| crystal | symmetry | system | method | result | experiment |
|---|---|---|---|---|---|
| HfSTe | P2/m | - | r2SCAN+rVV10 | formation energy -1.39 eV/atom | - |
| BiO₁₆Sb₇Zn₄ | P1 | - | r2SCAN+rVV10 with the gap of HSE06, with independent particles | film's extinction coefficient k at 193 nm 1.21; film's refractive index n at 193 nm 2.01 | - |
| GeSi₅ | Pbam | - | r²SCAN | density 2.79 g/cm³; energy above competing phases 38 meV/atom; cohesive energy 4.50 eV/atom | - |
| Ba₃Lu₂O₆ | R3̄c | temperature: 300 | Boltzmann equation in PET-MAD, on a structure that the potential relaxed and DFT didn't | mean lattice thermal conductivity at 300 K by the Boltzmann equation in a learned potential 3.05 W/(m K); lattice thermal conductivity in its best direction at 300 K by the Boltzmann equation in a learned potential 4.60 W/(m K); lattice thermal conductivity in its worst direction at 300 K by the Boltzmann equation in a learned potential 2.27 W/(m K); ratio of the best direction's lattice thermal conductivity to the worst's at 300 K by the Boltzmann equation in a learned potential 2.02; mean lattice thermal conductivity with one isotope of each element at 300 K by the Boltzmann equation in a learned potential 3.05 W/(m K); mean width of the phonons, as a share of their frequency, at 300 K by the Boltzmann equation in a learned potential 3.19 % | - |
| ordered Mg₀.₅Cd₀.₂₅Zn₀.₂₅Se | I4̄2m | - | r2SCAN+rVV10 | net magnetic moment 0.00 μB/atom | - |
| molybdenum tetrafluoride | Fdd2 | - | r2SCAN+U | net magnetic moment 0.00 μB/atom | - |
| Sb₂Zn | P2₁/c | - | HSE06 | theoretical least direct gap 0.88 eV; density 5.45 g/cm³ | - |
| MgO₃Zn₂ | Immm | - | r²SCAN | formation energy -2.02 eV/atom | - |
| Ba₂O₆SrTe | R3̄ | - | HSE06 | net magnetic moment 0.00 μB/atom | - |
| silica | C2/m | - | r²SCAN | volume 11.6 Å³/atom | SiO2 (P3221): volume 12.56 Å³/atom (diffraction) |
| AsGeInS | P3m1 | wavelength: 580, thickness: 500, diameter: 5, bias: 0, gap: HSE06, bands: semilocal | HSE06, with r2SCAN's spin-orbit correction | theoretical band gap in the photodiode 1.12 eV | - |
| lead antimonate | Ima2 | - | GGA-PBEsol | formation energy -1.39 eV/atom | - |